With DFT-HSE06, we obtain for Al-site Pb in sodalite-type Ca₄Al₆O₁₃ (1 in 12) a calculated largest energy gap near the Fermi level of 2.264 eV, a calculated energy separation between the highest filled and lowest empty states of 1.388 eV, a total spin magnetic moment of the cell of 1 Bohr magnetons and a largest on-site spin moment of 0.159 Bohr magnetons.
Calculations on monoclinic Zr₂TiGeO₈ [P2, no. 3] with DD-r2SCANH yield a calculated largest energy gap near the Fermi level of 5.540 eV and a calculated energy separation between the highest filled and lowest empty states of 5.540 eV.
Calculations on Cu-site Ta in β-CuCNS [P6₃mc, no. 186] (1 in 8) with PBE0 (remark: doubtful: the step to a band edge, which was taken from another method's bands, may not hold here) yield a calculated largest energy gap near the Fermi level of 0.844 eV and a calculated energy separation between the highest filled and lowest empty states of 0.844 eV. Experiment gives undoped CuCNS (P63mc) a band gap of 3.6 eV.
With r2SCAN-L, we obtain for monoclinic W₃MoSe₃Te₅ [Cm, no. 8] a calculated largest energy gap near the Fermi level of 0.850 eV and a calculated energy separation between the highest filled and lowest empty states of 0.850 eV.
With DFT (LDA), we obtain for rhombohedral ZnSe [R3m, no. 160] a calculated largest energy gap near the Fermi level of 1.060 eV and a calculated energy separation between the highest filled and lowest empty states of 1.060 eV. Experimentally, ZnSe (phase not stated) has a band gap of 2.8 eV (77 K).
Calculations on RbBr2Cl [P-1] with r2SCAN+SOC yield a calculated largest energy gap near the Fermi level of 2.403 eV and a calculated energy separation between the highest filled and lowest empty states of 2.403 eV.
Calculations on O-site N in cubic CdO₂ [Pa3̄, no. 205] (1 in 16) with rSCAN yield a calculated largest energy gap near the Fermi level of 1.016 eV and a calculated energy separation between the highest filled and lowest empty states of 0.000 eV.
Calculations on Ga-site Ti in orthorhombic ScGa₂AlN₄ [Cmmm, no. 65] (1 in 8) with DFT (LDA) (remark: doubtful: the moment doesn't fit the electron count, so bands are partly filled on this k-mesh) yield a calculated largest energy gap near the Fermi level of 1.000 eV and a calculated energy separation between the highest filled and lowest empty states of 0.000 eV.
With DFT-HSE06, we obtain for O-site N (site 6 of 8) in orthorhombic HfTi₂GeO₈ [Pmm2, no. 25] (1 in 32) a calculated largest energy gap near the Fermi level of 3.172 eV, a calculated energy separation between the highest filled and lowest empty states of 3.172 eV, a total spin magnetic moment of the cell of 1 Bohr magnetons and a largest on-site spin moment of 0.723 Bohr magnetons.
Calculations on O-site F (4-fold site) in hexagonal RbScSe₂O₆ [P6₃mc, no. 186] (1 in 24) with DFT-r2SCAN (remark: doubtful) yield a calculated largest energy gap near the Fermi level of 1.760 eV. In experiments on undoped RbScSe2O6 (P63mc), the optical gap is 4.9 eV (298 K, UV-vis diffuse reflectance).
Calculations on Te-site S in a sheet of ScTeI (1 in 12) with HISS yield a calculated largest energy gap near the Fermi level of 2.030 eV and a calculated energy separation between the highest filled and lowest empty states of 2.030 eV.
With DD-RSH-CAM, we obtain for a neutral H vacancy in H4MnO2Br2 [C2/m] (36-atom cell) (remark: not the ground state; doubtful) a calculated largest energy gap near the Fermi level of 3.893 eV.
With HSE06+D3(BJ), we obtain for a neutral Pt vacancy in trigonal Zr₂PtS₆ [P3̄m1, no. 164] (36-atom cell) a calculated largest energy gap near the Fermi level of 0.969 eV and a calculated energy separation between the highest filled and lowest empty states of 0.969 eV.
Calculations on a neutral O interstitial in LaZnF5 [C2/c] (28-atom cell) with DFT-PBEsol yield a calculated largest energy gap near the Fermi level of 3.450 eV and a calculated energy separation between the highest filled and lowest empty states of 3.450 eV.
With r2SCAN+D3(BJ), we obtain for a neutral O interstitial in monoclinic BaH₂O₇Br₂ [C2/c, no. 15] (24-atom cell) a calculated largest energy gap near the Fermi level of 4.260 eV and a calculated energy separation between the highest filled and lowest empty states of 4.260 eV.
Calculations on Ba-site Cs in rhombohedral double perovskite Ba₂BiTaO₆ (1 in 8) with TM yield a calculated largest energy gap near the Fermi level of 2.803 eV and a calculated energy separation between the highest filled and lowest empty states of 0.000 eV. In experiments on Ba2BiTaO6 (R-3), the band gap is 3.2 eV (film, 40 nm, optical absorption).